First-principles data

## YCuSn in P63mc
DFT-HSE06 results
remark: without LO-TO splitting
highest phonon wavenumber at q = 0 (without LO–TO splitting): 198 1/cm

## tetragonal TiNi2Cu in P4/mmm, no. 123
OFR2 results
near-Fermi-level density of states (DOS, window half-width ≈ 0.2 eV): 0.370 states/eV per atom
Fermi-surface average of vF: 4.457 10⁵ m/s

## MoMn2Si in Fm-3m
r2SCAN+rVV10 results
near-Fermi-level density of states (DOS, window half-width ≈ 0.2 eV): 0.482 states/eV per atom
Fermi-surface average of vF: 2.192 10⁵ m/s

## Ba3CoN2O in P4/mmm
DFT-HSE06 results
remark: without LO-TO splitting
highest phonon wavenumber at q = 0 (without LO–TO splitting): 733 1/cm

## tetragonal LaBiO2Se in I4mm, no. 107
DFT-r2SCAN results
mh* (harmonic average over directions): 1.103 mₑ

## monoclinic SrGeAs2O8 in C2/m, no. 12
DFT-PBEsol results
CBM effective mass: 0.44 mₑ

## cubic Ti4N in Pm-3m, no. 221
LAK results
near-Fermi-level density of states (DOS, window half-width ≈ 0.4 eV): 0.970 states/eV per atom

## BiGaTe3 in Cmc21
HSE06+D3(BJ) results
mean atomic volume: 32.5 Å3/atom

## In4AlSb5 in Imm2
DFT (LDA) results
calculated energy gap: 0.00 eV

## RbAs in Cmcm, on the lattice of CsAs
DFT-HSE06 results
near-Fermi-level density of states (DOS, window half-width ≈ 0.2 eV): 0.365 states/eV per atom

## InAl4P3As2 in R3m, at 1.5 GPa
DFT-PBEsol results
remark: without LO-TO splitting
highest phonon wavenumber at q = 0 (without LO–TO splitting): 463 1/cm

## rhombohedral MgSiN2 in R3m, no. 160, lattice parameters set to MgGeN2 values
DFT-r2SCAN results
mean NN distance: 1.820 Å
mean first-shell distance at the Si site: 1.652 Å

## hexagonal ScCuSn in P63mc, no. 186
DFT-r2SCAN results
crystallographic density Dx: 6.593 g/cm^3
mean NN distance: 2.675 Å
cell length a: 4.379 Å
lattice parameter c: 6.893 Å
average nearest-neighbor distance at the 7-coordinate Cu site: 2.703 Å
experimental value: a = 4.388, c = 6.83 Å (powder and single-crystal XRD)

## rhombohedral Pb2Cd2SSe3 in R3m, no. 160, lattice parameters set to Sn2Cd2SSe3 values
HSEsol results
calculated energy gap: 0.78 eV

## Cd2Si2P3Sb in C2
DFT-PBEsol results
remark: without LO-TO splitting
highest phonon wavenumber at q = 0 (without LO–TO splitting): 465 1/cm

## LiNaAg2I4 in I-42m
DFT (LDA) results
remark: doubtful: it includes the strain energy of another functional's geometry
energy of mixing ΔE_mix (reference states: LiAg3I4 and LiNa3I4, both in space group I-42m): 3.645 meV/atom